DFT results

We ran PBE+D3(BJ) on an atomically thin sheet of monoclinic BiNbS2Se2 [Pm] (2-layer slab) (remark: doubtful) and found that its ionisation energy is 5.50 eV.

We ran PW91 on the (0001) face of ilmenite-type zinc metatitanate [R-3] (9.2 Å slab) and found that its ionisation energy is 6.50 eV.

When the (11-20) surface of In2PAs [R3m] (10.7 Å film) is calculated with HSE06, the ionisation energy is 5.40 eV.

When the (010) face of orthorhombic InGa2P3 [Imm2] (17.7 Å slab) is calculated with revPBE, the ionisation energy is 5.22 eV.

We ran PBE on the (100) face of tetragonal KAlF4 (potassium aluminum tetrafluoride) [I-4m2] (11.0 Å slab) and found that its ionisation energy is 8.82 eV.

When a (0001)-oriented slab of Rb3Bi (~12 Å thick, outermost Rb replaced by Cs) is calculated with WC, the ionisation energy is 1.93 eV.

We ran PBE0@PBE on the (010) face of orthorhombic Ta2O5 (tantalum(V) oxide) [Cmmm] (13.0 Å slab) and found that its ionisation energy is 7.21 eV.

We ran r²SCAN on the (001) face of rock-salt magnesium selenide [Fm-3m] (8.2 Å slab) and found that its ionisation energy is 5.61 eV.

When the (110) surface of zinc-blende ZnSe [F-43m] (4.1 Å film) is calculated with HSE06, the ionisation energy is 6.47 eV. In the lab, it shows an ionisation energy of 6.82 eV ((110) face).

We ran HSE06@PBE on the (010) surface of AgBi2S3Br [P21/m] (8.0 Å film) and found that its ionisation energy is 5.87 eV.

When the (11-20) face of rhombohedral InGaSbAs [R3m] (8.6 Å slab) is calculated with PBEsol, the ionisation energy is 4.76 eV.

When the (010) face of monoclinic GeCSi6 [Cm] (3.7 Å slab) is calculated with PBEsol, the ionisation energy is 5.11 eV.

We ran PBE on the (010) surface of CaF2 [Pnma] (5.3 Å film) and found that its ionisation energy is 8.44 eV. As measured, CaF2 (Fm-3m) has an ionisation energy of 11.96 eV (printed as work function, Fermi energy plus half the gap).

We ran PBE on the (010) face of monoclinic SiO2 (silicon dioxide) [Cc] (13.2 Å slab) and found that its ionisation energy is 6.53 eV. In experiments on SiO2 (amorphous), the ionisation energy is 9.4 eV.

When the (11-20) face of rhombohedral ordered SnS0.5Se0.5 [R-3m] (4.2 Å slab) is calculated with HSE06, the ionisation energy is 5.31 eV.

We ran LDA on the (11-20) surface of Cd2SSe [P3m1] (6.4 Å film) and found that its ionisation energy is 6.20 eV.

We ran rSCAN on a sheet of 1T-HfSe2 [P-3m1] (4 layers) and found that its ionisation energy is 5.81 eV.

When the (001) face of cubic CsI (caesium iodide) [Fm-3m] (15.6 Å slab) is calculated with r2SCAN+D4, the ionisation energy is 5.67 eV. As measured, CsI (Pm-3m) has an ionisation energy of 6.4 eV (photoemission threshold).

When the (11-20) surface of ZnSnN2 [P3m1] (6.8 Å film) is calculated with r²SCAN, the ionisation energy is 5.34 eV.

When the (110) face of chalcopyrite copper gallium selenide (8.0 Å slab) is calculated with PBE, the ionisation energy is 5.14 eV.

We ran PBEsol on the (100) face of monoclinic ordered Sn0.25Si0.75 [C2/m] (hydrogen-terminated film, 9.9 Å thick) and found that its ionisation energy is 4.67 eV.

When the (11-20) surface of Cd2SeTe [R3m] (8.9 Å film) is calculated with revTPSS, the ionisation energy is 5.52 eV.

When the (10-10) face of hexagonal lithium iodide (4.0 Å slab) is calculated with PBE, the ionisation energy is 6.62 eV. In the lab, LiI (Fm-3m) shows an ionisation energy of 7.3 eV (photoemission threshold).

We ran r²SCAN on the (11-20) face of trigonal PbSbAsO6 [P312] (10.4 Å slab) and found that its ionisation energy is 7.55 eV.